Measurements on MgGeN2 (Pna21) find a band gap of 4.28 eV (film, optical transmittance). When MgGeN$_{2}$ [#166] is calculated with HSE06@PBE, the calculated lowest direct band-gap energy E$_{dir}$ is 4.106 eV.

Experimentally, ZnSe0.5Te0.5 (alloy, F-43m) has a band gap of 2.12 eV. We ran DFT-LDA on ordered ZnSe$_{0.5}$Te$_{0.5}$ [#115] and found that its calculated E$_{gap}$ is 0.95 eV.

We ran HSE06@PBE on rorisite (CaFCl) [#129] (+3% (001) biaxial strain, out-of-plane dimension fixed) and found that its calculated lowest direct band-gap energy E$_{dir}$ is 7.417 eV.

As measured, HfPdSi (Pnma) has a volume of 16.05 Å³/atom (diffraction). We ran rev-vdW-DF2 on HfPdSi [#216] and found that its average volume per atom is 18.5 A^3/atom.

In experiments on unstrained PbSe (Fm-3m), the hole mass is 0.34 m_e (weighted average). When rock-salt PbSe (uniaxially strained by +3.6% along [001]) is calculated with r2SCAN meta-GGA, the orientationally averaged effective hole mass (harmonic average) is 0.140 m0, the strain energy is 12.70 meV/atom and the axial stress under uniaxial loading (tensile positive) is 3.590 GPa.

We ran WC on defect chalcopyrite HgGa2S4 [I-4] and found that its orientationally averaged effective hole mass (harmonic average) is 0.377 m0.

In the lab, SnSe (Pnma) shows a shear modulus of 9.7 GPa (ultrasonic pulse echo) and a Young's modulus of 26.4 GPa (ultrasonic pulse echo). We ran PET-OMAD-S (machine-learned potential) on NaCl-type SnSe and found that its arithmetic mean of the Voigt and Reuss shear moduli is 22.42 GPa, its VRH Young's modulus is 59.40 GPa, its elastic stiffness c11 is 136.3 GPa, its elastic stiffness c12 is 16.61 GPa, its elastic stiffness c44 is 9.94 GPa and its highest zone-center phonon frequency of the computed cell is 72.95 1/cm.

In experiments on LaAlO3 (R-3c), the volume is 10.85 Å³/atom (diffraction). We ran PET-OMAD-S (machine-learned potential) on rhombohedral perovskite LaAlO$_{3}$ and found that its average volume per atom is 11.0 A^3/atom.